- Mg3Sb2 [P-3m1], -1.6% uniaxial strain along [0001]: PET-OMat-S (machine-learned potential) volume 26 Å³/atom; vs measured: unstrained Mg3Sb2 (P-3m1): volume 26.18 Å³/atom (diffraction)